AgIn (Pm, monoclinic), (001) plane strained biaxially by +1.6% by r2SCAN => lattice parameter a 5.561 Å, cell length b 4.771 Å, lattice parameter c 8.264 Å, calculated density 8.743 g cm⁻³, nearest-neighbor distance averaged over all atoms 2.906 Å, minimum distance from In to its nearest neighbors 2.883 Å
ordered Ge1.5Si1.5N4 (C2, monoclinic), (001) plane strained biaxially by +0.8% by PBEsol => lattice parameter a 9.444 Å, cell length b 6.694 Å, lattice parameter c 6.590 Å, calculated density 4.656 g cm⁻³, nearest-neighbor distance averaged over all atoms 1.769 Å, minimum distance from N to its nearest neighbors 1.734 Å
ordered Hf0.625Zr0.375N (Cm, monoclinic) by PBEsol => mean atomic volume 12 Å³/atom
ScBi2FeO6 (R3, rhombohedral), (0001) plane strained biaxially by -1% by PBE => hole conductivity effective mass (directional harmonic mean) 3.417 m0, max. atomic spin moment m_s 3.928 Bohr magnetons, strain-induced change in total energy 2.338 meV/atom, mean in-plane normal stress in the tension-positive convention -2.605 GPa
TaNbCN (P-6, hexagonal), uniaxial [0001] strain of +2% by rev-vdW-DF2 => average DOS within approximately ±0.4 eV of the Fermi level 0.355 states/eV per atom
vanadium oxyphosphate (C2/m, monoclinic) by WC => calculated lowest direct band-gap energy E_dir 1.995 eV
ordered Ge0.25Si0.75O2 (P3m1, trigonal) by PBEsol => heat of formation -2.5 eV/atom
ZnAl2O4 spinel (Fd-3m), +2.4% biaxial strain in the (001) plane by PBEsol => conduction-band effective mass 0.33 m0
B1 zirconium mononitride by PBEsol (remark: doubtful) => nearest-neighbor distance averaged over all atoms 2.272 Å, average distance from the Zr site to its 6 nearest neighbors 2.272 Å
Hf3Ti2N5 (R-3m) by optB88-vdW => average DOS within approximately ±0.2 eV of the Fermi level 0.406 states/eV per atom
ordered VSe0.5S0.5 (Imm2, orthorhombic) by r2SCAN => average DOS within approximately ±0.2 eV of the Fermi level 0.815 states/eV per atom, mean Fermi velocity ⟨v_F⟩ 3.116 10⁵ m/s
Na2H2OTe (Pm, monoclinic), -3% [010] uniaxial strain, lateral dimensions fixed by HSE06@PBE => calculated lowest direct band-gap energy E_dir 2.360 eV
lithium hydride (Fm-3m, cubic), uniaxial [110] strain of +1.5% by GW (G₀W₀@PBE) => calculated band gap 4.7 eV
NaCl-type silver monofluoride by BLYP => mean atomic volume 17 Å³/atom; vs experiment: volume 14.89 Å³/atom (diffraction)
trigonal tellurium, (0001) plane strained biaxially by -3% by PBE+D3(BJ) => ε_zz (z normal to the (0001) plane) 2.385 %
skippenite (Bi2Se2Te), uniaxial [11-20] strain of -0.8% by PET-MAD-S 1.6+D3(BJ) (machine-learned potential) => mean atomic volume 31 Å³/atom; vs experiment: unstrained Bi2Se2Te (R-3m): volume 29.43 Å³/atom (diffraction)
PbSrHfTiO6 (Pmm2, orthorhombic) by GW (G₀W₀@PBE) => calculated band gap 4.3 eV
WSnO4 (Pnna, orthorhombic), (010) plane strained biaxially by -1.2% by PBEsol => mean atomic volume 13 Å³/atom; vs experiment: unstrained WSnO4 (Pnna): volume 13.65 Å³/atom (diffraction)
ordered CdSe0.5Te0.5 (P4/mmm, tetragonal) by PBEsol (remark: without LO-TO splitting) => maximum zone-center phonon frequency (no LO-TO splitting) 143 1/cm
ScH2F (P4/mmm, tetragonal) by WC => conduction-band effective mass 0.98 m0
melilite-type Sr2MgGe2O7, uniaxial [001] strain of +1% by PBE (remark: doubtful) => hole conductivity effective mass (directional harmonic mean) 5.622 m0
Ga7P6As (Imm2), +1% uniaxial strain along [100] by PBE => lattice parameter a 3.958 Å, cell length b 27.41 Å, lattice parameter c 5.510 Å, calculated density 4.161 g cm⁻³, nearest-neighbor distance averaged over all atoms 2.390 Å, minimum distance from Ga to its nearest neighbors 2.379 Å
Sb2STe2, 2D form, +1.5% in-plane biaxial strain by PBEsol => strain-induced change in total energy 3.311 meV/atom, average in-plane stress σ_2D (+ tensile, − compressive) 1.199 N/m
copper antimony ditelluride (R-3m, rhombohedral) by PET-OMat-S (machine-learned potential) => mean atomic volume 26 Å³/atom